Crystal  Symmetry  System  Functional  Remark  Result  measured
HfTiS2Se2  -  sheet, +2.4% uniaxial strain along a shortest lattice vector, other dimensions held  PBE  -  EA 5.37 eV  -
Be1 O1  P4_2/mnm, #136  +1% biaxial strain in the (001) plane  PET-OMat-S (machine-learned potential)  -  volume 7.4 A^3/atom  unstrained Be1 O1 (P42/mnm): volume 6.97 Å³/atom (diffraction)
Al2 As3 In1  C222, #21  -  HSE06@PBE  -  calculated Eg (direct) 1.822 eV  -
Ga1 In1 N2  Pmc2_1, #26  -0.75% uniaxial strain along [010]  PBEsol  -  first-shell N bond distance (max.) 2.168 Å; mean transverse strain ε_trans 0.218 %  -
TlI-type AgCl  Cmcm  -  MACE-MPA-0+D3(BJ) (machine-learned potential)  -  formation energy per atom -0.54 eV per atom  AgCl (Fm-3m): formation enthalpy -127.1 kJ/mol (298 K)
Cd1 O2 Sn1  P4mm, #99  -  LDA (VWN)  -  calculated Eg (direct) 1.148 eV  -
C2 Si1 Ti1  R3m, #160  -  rev-vdW-DF2  -  formation energy per atom -0.15 eV per atom  -
Ag2 Cu1 Li1 Lu4 S8  Cm, #8  -1.5% biaxial strain in the (001) plane  PBEsol  -  volume 20.0 A^3/atom  -
As2 Ga3 Sb1  P3m1, #156  -  PBE  -  formation energy per atom -0.26 eV per atom  -
4H diamond (C)  P6_3/mmc, #194  +0.8% uniaxial strain along [0001]  PBEsol  -  εs 5.9  unstrained C (diamond, Fd-3m): static permittivity 5.6 (293 K)
Ba1 Fe2 Hf1 O6  R32, #155  -  WC  not the ground state  calculated energy band gap 0.00 eV  -
Co1 Ge1 Ni1 Si1  Pmmm, #47  at 12 GPa  PBEsol  -  cell length a 2.770 Å; lattice constant b 3.960 Å; c 3.964 Å; volumetric mass density 8.338 g/cc; average nearest-neighbor distance 2.416 Å; minimum distance from Ge to its nearest neighbors 2.416 Å  -
Cr1 P1 S4  C2/m, #12  -  rev-vdW-DF2  -  minimum distance from Cr to its nearest neighbors 2.378 Å; first-shell Cr bond distance (max.) 2.435 Å  -
Nb2O5  Cmmm  +2% uniaxial strain along [001]  PBE  doubtful  electron effective mass m* 0.38 m_0  unstrained Nb2O5 (phase not stated): electron mass 3 m_e (density-of-states)
Ba2 In1 O6 Ta1  P4/mmm, #123  -1.5% biaxial strain in the (110) plane, other dimensions held  PBE  -  calculated Eg (direct) 1.842 eV  -
trigonal Te  P3_121, #152  +1.5% biaxial strain in the (10-10) plane, other dimensions held  HSE06+D3(BJ)  -  calculated energy band gap 0.59 eV  unstrained Te (hexagonal, P3121): band gap 0.34 eV
BaCo2AsPO8  R3  -2% biaxial strain in the (0001) plane  PBE  -  ε⊥ (normal to the (0001) plane) 2.665 %  -
Mn4InAlB4  Cmmm  -  PBEsol  -  cell length a 2.853 Å; lattice constant b 11.85 Å; c 5.673 Å; volumetric mass density 7.011 g/cc; average nearest-neighbor distance 2.022 Å; minimum distance from B to its nearest neighbors 1.715 Å  -
C2 Si1 Sn1  P3m1, #156  -  LDA  -  formation energy per atom 0.45 eV per atom  -
cubic CoSe2  Pa-3  -  PBE  -  volume 16.8 A^3/atom  volume 16.76 Å³/atom (diffraction)
Ge1 Ni1 Pt3 Si3  Pm, #6  at 12 GPa  PBE  -  near-Fermi-level density of states (DOS, window half-width ≈ 0.2 eV) 0.252 states/eV per atom  -
Mo2 N5 Zr3  R-3m, #166  -1.5% biaxial strain in the (0001) plane, other dimensions held  PBEsol  -  average nearest-neighbor distance 2.190 Å; minimum distance from Mo to its nearest neighbors 2.170 Å; first-shell Mo bond distance (max.) 2.170 Å  -
Cd1 O6 Rb2 Se2  R-3m, #166  -  LDA  -  cell length a 5.675 Å; c 19.13 Å; volumetric mass density 5.017 g/cc; average nearest-neighbor distance 1.968 Å  a = 5.75, c = 19.669 Å (298 K, diffraction)
Fe1 Ni3  Pmmn, #59  +2% biaxial strain in the (001) plane  PET-OMat-S (machine-learned potential)  -  elastic strain energy 8.844 meV atom⁻¹; mean in-plane stress σ∥ (positive = tensile) 6.274 GPa  -
Br2 P1 Pb2 Rb1  P-6m2, #187  +1% biaxial strain in the (0001) plane  PBE  -  cell length a 4.344 Å; c 12.47 Å; volumetric mass density 5.628 g/cc; average nearest-neighbor distance 3.202 Å; minimum distance from Br to its nearest neighbors 3.385 Å; first-shell Br bond distance (max.) 3.393 Å  -
Sc5AlN6  C2/m  -0.5% uniaxial strain along [100]  SevenNet-0+D3(BJ) (machine-learned potential)  -  elastic strain energy 0.258 meV atom⁻¹; axial stress under uniaxial loading (tensile positive) -1.550 GPa  -
GeSi5N8  Pm  -  SevenNet-0 (machine-learned potential)  -  volume 10.9 A^3/atom  -
O5 Ta2  Pmmn, #59  -  MACE-MPA-0 (machine-learned potential)  -  formation energy per atom -3.04 eV per atom  O5 Ta2 (phase not stated): formation enthalpy -2062 kJ/mol
Cd1 Hg1 S2  R3m, #160  -  PET-MAD-S 1.6 (machine-learned potential)  -  frequency of the lowest Γ-point optical mode (negative values denote imaginary frequencies) 25.77 cm^-1  -
Ge1 Ni1 Pt1 Si1  P2_1/m, #11  -  r²SCAN  -  volume 14.3 A^3/atom  -
Nb3 O8 Ti1  Immm, #71  -2% biaxial strain in the (001) plane  r2SCAN+rVV10  -  near-Fermi-level density of states (DOS, window half-width ≈ 0.4 eV) 0.294 states/eV per atom  -
B6 La1  Pm-3m, #221  +3% shear strain between [110] and [001]  rev-vdW-DF2  -  near-Fermi-level density of states (DOS, window half-width ≈ 0.2 eV) 0.138 states/eV per atom; elastic strain energy 2.776 meV atom⁻¹; shear component of the stress tensor 2.828 GPa  -